Ba2InTaO6 (Fm-3m) was studied in DFT-HSE06, where its computed direct gap Eg^dir equals 5.97 eV, its computed SOC-corrected band gap equals 5.88 eV, its ρ equals 7.77 g cm⁻³ and its energy above the lowest-energy combination of other phases equals -65 meV/atom.

tetragonal Be2GeO7Y2 (P-42_1m) was studied in DFT-HSE06, where its computed direct gap Eg^dir equals 6.41 eV and its computed SOC-corrected band gap equals 6.39 eV.

Within DFT-HSE06, rhombohedral C3In2N6 (R-3c) is found to have a computed direct gap Eg^dir of 3.39 eV and a computed SOC-corrected band gap of 3.39 eV.

Within DFT-HSE06, monoclinic ZnH6C5O4 (P2/c) is found to have a computed direct gap Eg^dir of 6.85 eV.

Within DFT-HSE06, orthorhombic Lu2MgS4 (Pnma) is found to have a computed direct gap Eg^dir of 2.91 eV and a computed SOC-corrected band gap of 2.83 eV.

hexagonal OSrTeZn (P6_3mc) was studied in DFT-HSE06, where its computed direct gap Eg^dir equals 2.96 eV and its computed SOC-corrected band gap equals 2.67 eV.

triclinic AsCdIn3Te4 (P1) was studied in DFT-HSE06, where its computed direct gap Eg^dir equals 1.35 eV.

scheelite-type ScVO4 (I41/a) was studied in DFT-HSE06, where its computed direct gap Eg^dir equals 3.98 eV. Measurements on ScVO4 (I41/amd) find an optical gap of 3.49 eV (77 K, lowest band of the luminescence excitation spectrum).

trigonal AgAsO6Te (P312) was studied in DFT-HSE06, where its computed direct gap Eg^dir equals 2.79 eV.

monoclinic Ca2P2S6 (C2/m) was studied in DFT-HSE06, where its computed direct gap Eg^dir equals 3.76 eV.

monoclinic As3Ca (C2/m) was studied in DFT-HSE06, where its computed direct gap Eg^dir equals 0.49 eV, its computed SOC-corrected band gap equals 0.12 eV, its ρ equals 4.66 g cm⁻³ and its energy above the lowest-energy combination of other phases equals 32 meV/atom. Experimentally, As3Ca (CaP3 type, P-1) has a density of 4.78 g/cm³ (X-ray density, X-ray diffraction). Experimentally, As3Ca (P-1) has a band gap of 0.17 eV (roughly, at an unstated temperature, by magneto-infrared spectroscopy, on a single crystal). Experimentally, As3Ca (triclinic CaP3-family structure, P-1) has a band gap of 0.17 eV (single crystal, magneto-infrared reflectivity).

tetragonal CdTe2Zn (I-42d) was studied in DFT-HSE06, where its computed direct gap Eg^dir equals 1.88 eV.

Within DFT-HSE06, AgZn2InTe4 (I-4) is found to have a computed direct gap Eg^dir of 1.33 eV.

rhombohedral Sr3Y(BO3)3 (BOYS) (R-3) was studied in DFT-HSE06, where its computed direct gap Eg^dir equals 6.47 eV.

Within DFT-HSE06, orthorhombic Ca4F5N (Immm) is found to have a computed direct gap Eg^dir of 3.59 eV.

rhombohedral Ge3PbSe4 (R3m) was studied in DFT-HSE06, where its computed direct gap Eg^dir equals 0.91 eV.

Within DFT-HSE06, orthorhombic Ca3O7Sn2 (Cmc2_1) is found to have a computed direct gap Eg^dir of 4.48 eV.

monoclinic InNaO6Si2 (C2/c) was studied in DFT-HSE06, where its computed direct gap Eg^dir equals 5.74 eV and its computed SOC-corrected band gap equals 5.60 eV.

Within DFT-HSE06, cubic AlMo4Se8 (F-43m) is found to have a computed direct gap Eg^dir of 0.90 eV.

Within DFT-HSE06, cubic In2O7Ti2 (Fd-3m) is found to have a computed direct gap Eg^dir of 2.25 eV.

cubic BiK3Te3 (P2_13) was studied in DFT-HSE06, where its computed direct gap Eg^dir equals 2.18 eV and its computed SOC-corrected band gap equals 1.68 eV.

Within DFT-HSE06, rhombohedral InMgPSe (R3m) is found to have a computed direct gap Eg^dir of 1.96 eV and a computed SOC-corrected band gap of 1.91 eV.

orthorhombic Ag2CdGeS4 (Pna2_1) was studied in DFT-HSE06, where its computed direct gap Eg^dir equals 2.04 eV and its computed SOC-corrected band gap equals 2.02 eV. Experimentally, it has a band gap of 2.32 eV (orthorhombic, Pna2_1) and a band gap of 2.32 eV (UV/vis/NIR diffuse reflectance).

Within DFT-HSE06, rhombohedral Ba3N2Sb2Sr3 (R-3m) is found to have a computed direct gap Eg^dir of 0.80 eV and a computed SOC-corrected band gap of 0.76 eV.

rhombohedral Al4CdSSb4 (R3m) was studied in DFT-HSE06, where its computed direct gap Eg^dir equals 1.35 eV and its computed SOC-corrected band gap equals 1.13 eV.

Within DFT-HSE06, rhombohedral Br3GdI3Na3 (R3) is found to have a computed direct gap Eg^dir of 4.36 eV.

hexagonal O8Sn3Sr2 (P6_3mc) was studied in r²SCANh, where its computed direct gap Eg^dir equals 3.58 eV, its computed SOC-corrected band gap equals 3.49 eV, its ρ equals 5.48 g cm⁻³ and its energy above the lowest-energy combination of other phases equals 132 meV/atom.

Within r²SCAN+U, orthorhombic Fe3O4 (ferrosoferric oxide) (Cmcm) is found to have a computed direct gap Eg^dir of 1.25 eV.

tetragonal AlGa3P4 (I-42m) was studied in DFT-HSE06, where its computed direct gap Eg^dir equals 2.30 eV and its computed SOC-corrected band gap equals 2.25 eV.

scheelite-type CaMoO4 (I41/a) was studied in DFT-HSE06, where its computed direct gap Eg^dir equals 4.86 eV and its computed SOC-corrected band gap equals 4.86 eV. Experiment gives it a band gap of 3.79 eV (tetragonal scheelite, powder, UV-vis diffuse reflectance) and a band gap of 4.5 eV (tetragonal scheelite, single crystal, optical absorption).

Within DFT-HSE06, K2(ClO4)Cl (P4/nmm) is found to have a computed direct gap Eg^dir of 5.85 eV.

Sr3Zr2O7 (I4/mmm) was studied in DFT-HSE06, where its computed direct gap Eg^dir equals 5.03 eV and its computed SOC-corrected band gap equals 4.75 eV.